First-principles data

TiTa2SbTe6 [Fmm2] was studied in hybrid DFT (HSE06), where its calculated least direct gap equals 0.96 eV.

ZnAlAsSe [R3m] was studied in DD-RSH-CAM with spin-orbit coupling, where its calculated excess of the least direct gap over the band gap by DD-RSH-CAM equals 0.00 eV.

Cs2CdCoO4 [I-4] was studied in r2SCAN+U, where its formation energy equals -1.32 eV/atom.

Within DFT (r2SCAN), the (0001) surface of Bi3Rh3O11 [P-3m1] is found to have a surface energy of 0.73 J/m2.

zincblende magnesium sulfide was studied in DFT (r2SCAN), where its net magnetic moment equals 0.00 μB/atom.

Ba6Mn5O15 [R32] was studied in r2SCAN+U, where its net magnetic moment equals 0.00 μB/atom.

The (1 1 0) facet of MnNi4Be3 [P4/mmm] was studied in DFT (r2SCAN), where its work function equals 4.81 eV.

Within DFT (r2SCAN), CsTi2SbO6 [P-1] is found to have a volume of 17.7 Å³/atom.

Hf3ON3 [P4/mmm] was studied in DFT (r2SCAN), where its volume equals 12.3 Å³/atom.

Measurements on ZnAs2 (P21/c) find a static permittivity of 15. zinc diarsenide [Pna2_1] was studied in r2SCANh, where its static dielectric constant equals 10.8.

Ir3Ge2Te [P2_1/c] was studied in r2SCAN+rVV10, where its volume equals 16.9 Å³/atom.

Within hybrid DFT (HSE06), CsLaSiO4 [Pnma] is found to have a calculated least direct gap of 6.41 eV and a calculated band gap with spin-orbit coupling of 6.41 eV.